Computed values

cubic HfAg3S4 (P-43m); HSE06 hybrid DFT; volume 29.3 A^3/atom
Lu2RhNi3 (R-3m); GGA-PBEsol; lowest Γ-point phonon frequency excluding acoustic modes (imaginary reported as negative) 98.24 1/cm
monoclinic HfTiVSi6 (Cm); vdW-DF; formation energy -0.12 eV atom⁻¹
B3 AlAs; GFN1-xTB (tight binding); volume 21.7 A^3/atom; vs lab value: volume 22.67 Å³/atom (diffraction)
orthorhombic Ti2NbCoIr2Al6 (Amm2); HISS; electronic density of states near the Fermi level (within about 0.4 eV) 0.332 states/eV per atom; Ti3CoIr2Al6–Nb3CoIr2Al6 mixing energy (Cmmm endmembers as reference) -13.13 meV/atom
tetragonal WAg2Cu (P4/mmm); EAM (force field); lowest Γ-point phonon frequency excluding acoustic modes (imaginary reported as negative) 84.49 1/cm
cubic Pd3In (Pm-3m), -0.75% biaxial strain in the (111) plane; r²SCAN+SOC; electronic density of states near the Fermi level (within about 0.2 eV) 0.714 states/eV per atom; average vF 3.878 10⁵ m/s; strain energy 1.554 meV/atom; ⟨σ∥⟩ (tension positive) -2.091 GPa
hexagonal HfZr2 (P6/mmm); RPA@PBEsol (remark: doubtful: it includes the strain energy of another functional's geometry); formation energy -0.02 eV atom⁻¹
BeTe (P42/mnm), at 4 GPa; r2SCAN meta-GGA; volumetric strain -6.307 %
orthorhombic Ca2RhCuGa (Imm2), at 0.5 GPa; HSE06 hybrid DFT; lowest Γ-point phonon frequency excluding acoustic modes (imaginary reported as negative) 104.5 1/cm
LuHf2NbO8 (I-4); GGA-PBEsol; c11 354.0 GPa; c12 117.2 GPa; c13 91.61 GPa; c33 300.5 GPa; c44 31.69 GPa
orthorhombic CdZn2Te3 (Cmc21); GGA-PBEsol; formation energy -0.38 eV atom⁻¹
tetragonal Sc3Zn2In (P4/mmm); GGA-PBEsol; ρλ figure of merit for basal-plane transport 14.18 10⁻¹⁶ Ω m²; ρλ figure of merit for c-axis transport 24.45 10⁻¹⁶ Ω m²; Poisson's ratio νH in the Hill approximation 0.267; speed of sound (longitudinal, polycrystalline) 5.048 km s⁻¹; shear sound speed (polycrystalline) 2.847 km s⁻¹; Debye temperature from elastic wave velocities 352.3 K
trigonal GaBAsSb (P3m1); HISS (remark: doubtful); electronic density of states near the Fermi level (within about 0.4 eV) 0.056 states/eV per atom
monoclinic Hf5Se (C2/m); r²SCAN+D3(BJ)-ATM; volume 20.7 A^3/atom
orthorhombic Ta3CN2 (Ima2); SCAN (remark: doubtful: it includes the strain energy of another functional's geometry); formation energy -0.99 eV atom⁻¹
rhombohedral ordered Mg0.5Zn0.5S (R3m); PET-MAD-S 1.6 (machine-learned potential); volume 21.1 A^3/atom
tetragonal AcAgOSe (P4/nmm), +1.5% biaxial strain in the (110) plane; HISS; computed band-gap energy 2.34 eV
rhombohedral Mg7S2Se3Te2 (R3m); GGA-PBEsol (remark: without LO-TO splitting); highest-frequency Γ mode without LO–TO splitting 381 1/cm
rhombohedral La2SH4 (R-3m); PET-OMat-S+D3(BJ) (machine-learned potential); lowest Γ-point phonon frequency excluding acoustic modes (imaginary reported as negative) 82.68 1/cm
LaWN3 (Pmc21); BEEF-vdW; computed band-gap energy 0.59 eV; vs lab value: LaWN3 (R3c): band gap 1.2 eV (powder)
orthorhombic MgCr2O5 (Cmcm); GGA-PBEsol; magnetic moment per atom 0.50 μ_B/atom
tetragonal Ir8CoRu (P4/m); vdW-DF-cx; electronic density of states near the Fermi level (within about 0.4 eV) 1.054 states/eV per atom
VHfS3Se (P3m1); r²SCAN+rVV10; lowest Γ-point phonon frequency excluding acoustic modes (imaginary reported as negative) 22.39 1/cm